{"formula": "Ga2Se2Te", "sg": "I41md", "experiment": "volume 28.26 Å³/atom (diffraction)", "xc": "PET-MAD-S 1.6 (machine-learned potential)", "mean atomic volume [Å3/atom]": 29.0}